Calculations on CsSn2(AsO4)3 (space group R-3c) with r²SCAN shifted to the HSE06 gap yield a photon energy at which the direct absorption coefficient reaches 1 μm⁻¹ of 4.91 eV, a calculated optical absorption onset relative to Eg of 0.67 eV, a photon energy at which the direct absorption coefficient reaches 10 μm⁻¹ of 5.72 eV, a coefficient of direct absorption for 589 nm light of 0.00 per μm and a photovoltaic efficiency limit of a 0.5 μm film from direct optical transitions of 0.0 %. Calculations on C4H10Hg2O6P2 (space group P2_1/c) with r²SCAN+rVV10 yield a mean atoms-in-molecules (AIM) basin volume for Hg of 24.0 Å³, a mean atoms-in-molecules (AIM) basin volume for H of 5.5 Å³, a mean atoms-in-molecules (AIM) basin volume for C of 9.2 Å³, a mean atoms-in-molecules (AIM) basin volume for P of 3.5 Å³ and a mean atoms-in-molecules (AIM) basin volume for O of 16.5 Å³. Calculations on TaNb4C4 (space group I4/m) with r2SCAN yield a CIE L* of 78, a colour parameter a* of 3, a b* of 0.00 and a C* of 3. Calculations on HfZrCSe (space group P63mc) with r2SCAN yield a bulk modulus B of 163 GPa. With r2SCAN, we obtain for SrPt2Al3 (space group C2/m) an average QTAIM charge of Sr of 1.39 e, an average QTAIM charge of Pt of -3.36 e and an average QTAIM charge of Al of 1.78 e. With r2SCAN, we obtain for ErMn4Al8 (space group I4/mmm) a Mn-site Vzz of -3.13 ×10²¹ V/m², an electric field gradient asymmetry η at the manganese nucleus of 0.39, a magnitude of the Mn quadrupole coupling constant of 25.0 MHz and a frequency of the uppermost Mn NQR line of 7.28 MHz. With r2SCAN, we obtain for Ca2Au3Zn2 (space group C2/m) a Ca-site Vzz of 1.27 ×10²¹ V/m², an electric field gradient asymmetry η at the calcium nucleus of 0.90, a magnitude of the Ca quadrupole coupling constant of 1.25 MHz, a frequency of the uppermost Ca NQR line of 0.245 MHz, a Zn-site Vzz of -2.46 ×10²¹ V/m² and an electric field gradient asymmetry η at the zinc nucleus of 0.05. Calculations on Ba2In2O5 (space group P4/mmm) with r2SCAN yield an energy above hull (E_hull) of 44 meV atom⁻¹, a cohesive energy of 4.84 eV/atom and a mass density of 6.55 g/cc. Calculations on Sr2Al (space group C2/m) with r2SCAN yield a bulk modulus B of 19 GPa. With r²SCAN+rVV10, we obtain for C20H30N2O6P2 (space group P-1) a mean atoms-in-molecules (AIM) basin volume for C of 9.7 Å³, a mean atoms-in-molecules (AIM) basin volume for H of 6.4 Å³, a mean atoms-in-molecules (AIM) basin volume for P of 3.6 Å³, a mean atoms-in-molecules (AIM) basin volume for O of 16.0 Å³ and a mean atoms-in-molecules (AIM) basin volume for N of 16.2 Å³. Calculations on Tl2CrF6 (space group P-3m1) with r²SCAN+U yield a mh (∥ ab) of 2.7 m_e and a mh* (∥ c) of 21 m_e. Calculations on Mn4Pd4Pt5 (space group I4/m) with r2SCAN yield a magnitude of the Pd quadrupole coupling constant of 39.4 MHz and a frequency of the uppermost Pd NQR line of 10.7 MHz. As measured, BaAu (Pnma) has a volume of 32.83 Å³/atom (diffraction). With r2SCAN, we obtain for BaAu (space group Pm-3m) a V/N of 31.7 Å³ per atom. With r²SCAN+rVV10 shifted to the HSE06 gap, we obtain for 2Ha-TaSe2 an index of refraction at 589 nm for light polarized perpendicular to the c-axis of 2.94 and a refractive index along the c axis at 589 nm of 2.78. With r²SCAN+rVV10, we obtain for Sr8Sb5I (space group I-4) a mh (∥ ab) of 0.57 m_e and a mh* (∥ c) of 0.82 m_e. With r²SCAN shifted to the HSE06 gap, we obtain for Na4Pu3SbS8 (space group R-3m) an index of refraction at 589 nm for light polarized perpendicular to the c-axis of 2.64 and a refractive index along the c axis at 589 nm of 2.27. Calculations on Sc2V2Ge2C (space group I4/mmm) with r2SCAN yield a logarithmic volume derivative of the magnetic moment of 2.96 and a bulk modulus B of 120 GPa. Calculations on HfTi4Bi4 (space group I4/m) with r2SCAN yield a V/N of 24.4 Å³ per atom. With r2SCAN, we obtain for Ag2MnSnS4 (space group I-42m) an electron effective mass in the ab plane of 0.24 m_e and a me* along c of 0.31 m_e. With r2SCAN, we obtain for Sr4AgSn3 (space group Pmm2) a bulk modulus B of 33 GPa. With r²SCAN+U+rVV10, we obtain for CrSO4·5H2O (space group P-1) an electron m* at 8° relative to [110] of 27 m_e. Calculations on Sr3Cu3Zn (space group Cmcm) with r2SCAN yield an imaginary part of the interband dielectric function at 0.5 eV of 112, an imaginary part of the interband dielectric function at 0.75 eV of 65, an imaginary part of the interband dielectric function at 1 eV of 42, an imaginary part of the interband dielectric function at 1.25 eV of 28, an imaginary part of the interband dielectric function at 1.5 eV of 18 and an imaginary part of the interband dielectric function at 2 eV of 11. With r2SCAN, we obtain for BaAg4Sb2 (space group P4_2/mnm) a density of states at the Fermi level of 0.22 per eV per atom. Calculations on Bi2NiSnO6 (space group P21/c) with r²SCAN+U yield a magnetic moment of 0.00 μ_B/atom. Calculations on La3B2N4 (space group Immm) with r2SCAN yield a nitrogen 2p occupation number per atom of 3.9 and an occupied N 2p band center relative to the Fermi level of -3.54 eV. With r²SCAN+rVV10, we obtain for Y4Te3Se4 (space group C2/m) a bulk modulus B of 51 GPa. With r2SCAN, we obtain for GdRu3B2 (space group P6/mmm) a reflectance trough wavelength of 540 nm and a R at the reflectance dip of 42 %. With r2SCAN, we obtain for CaNi4In6 (space group I-42m) a ρλ figure of merit along the worst transport axis of 29.1 ×10⁻¹⁶ Ω m². Calculations on C8H11N5O4 (space group P-1) with r²SCAN+rVV10 yield an average QTAIM charge of C of 0.99 e, an average QTAIM charge of H of 0.34 e, an average QTAIM charge of O of -1.25 e and an average QTAIM charge of N of -1.33 e. With r2SCAN, we obtain for Tl2PbMgO6 (space group R3) a thallium 6s occupation number per atom of 0.8, a mean energy of the filled thallium 6s states measured from the valence band edge of -4.91 eV, a thallium 6p occupation number per atom of 0.7, a mean energy of the filled thallium 6p states measured from the valence band edge of -2.47 eV, a lead 6s occupation number per atom of 0.9 and a mean energy of the filled lead 6s states measured from the valence band edge of -6.59 eV. With HSE06, we obtain for C8H20Cl4MoO2 (space group P2_1/c) a calculated smallest direct band-gap energy Eg,dir of 1.83 eV. With r2SCAN, we obtain for LiAg2Bi3S6 (space group C2/m) a closest Li–S contact distance of 2.72 Å, a closest Ag–S contact distance of 2.76 Å and a closest Bi–S contact distance of 2.76 Å.